crystal  space group  system  functional  calculated band gap [eV]  experiment
ordered Si<sub>0.5</sub>Ge<sub>0.5</sub>  #4  -  HSE06  1.44  Si0.5Ge0.5 (alloy, amorphous): optical gap = 1.45 eV (film, hydrogenated a-Si,Ge:H, about 50 at.% Ge, glow discharge, Tauc plot)
BaSrMgTeO<sub>6</sub>  #8  -  RS-DDH  5.04  -
rock salt BaO  #225  +2.4% axial strain in the [001] direction  DSH  4.57  unstrained BaO (NaCl structure, Fm-3m): band gap = 3.98 eV (2 K, direct, at X)
ordered AgAlSe<sub>0.5</sub>S<sub>1.5</sub>  #5  -  HSE06  2.90  -
fluorite-type CoSi2  Fm-3m  -1% biaxial strain in the (111) plane  PBEsol  0.00  -
ordered In<sub>0.25</sub>Al<sub>0.75</sub>P<sub>0.75</sub>Sb<sub>0.25</sub>  #38  -  M05-2X  2.54  -
NiPdGaAl  F-43m  -  HSE06  0.00  -
ordered ScSi<sub>0.5</sub>Ge<sub>0.5</sub>  #38  shear strain of +2.25% between the [010] and [001] directions  LDA  0.00  -
ZnSnSb<sub>2</sub>  #122  -3% [110] uniaxial strain, lateral dimensions fixed  HSE06  0.48  unstrained ZnSnSb2 (chalcopyrite, I-42d): band gap = 0.4 eV (298 K)
CuNbO<sub>3</sub>  #12  under biaxial strain of +3% in the (100) plane  r2SCAN  1.22  unstrained CuNbO3 (C2/m): band gap = 2.0 eV
Cu2SiS3  Imm2  -2.25% biaxial strain in the (010) plane, other dimensions held  HSE06  1.35  unstrained Cu2SiS3 (Cc): band gap = 2.56 eV (powder)
PdNiGeSi  #26  -  HSE06  0.00  -
BSi2P  I-42d  +2.4% uniaxial strain along [100]  HSE06  0.91  -
ordered Sn<sub>0.5</sub>Ge<sub>0.25</sub>Si<sub>0.25</sub>  #156  under biaxial strain of +1.5% in the (11-20) plane  PBEsol  0.00  -
CdInGaSe<sub>2</sub>Te<sub>2</sub>  #5  +2.4% [001] uniaxial strain, lateral dimensions fixed  AM05  0.93  -
In<sub>2</sub>GeTe  #122  -  evGW0@r²SCAN  0.46  -
RuIn<sub>3</sub>  #136  +2.4% axial strain in the [110] direction  HISS  0.52  -
CdAlBiTe  #160  -  mBJ  0.66  -
ScGe<sub>2</sub>InSe<sub>5</sub>  #156  -  HSE12s  0.00  -
Sb2SSeTe  P21/m  -  LDA  0.00  -
HfSSe  #156  -  HSE06+D3(BJ)  0.88  -
CsClBr<sub>6</sub>  #166  -  HSE06  2.42  -
ordered Al<sub>0.5</sub>Ga<sub>0.5</sub>P<sub>0.375</sub>As<sub>0.5</sub>Sb<sub>0.125</sub>  #6  -  evGW0@r²SCAN  1.47  -
Sr<sub>2</sub>Au<sub>3</sub>Ge  #166  (0001)-plane biaxial strain: +1.5%, cell clamped out of plane  SCAN  0.00  -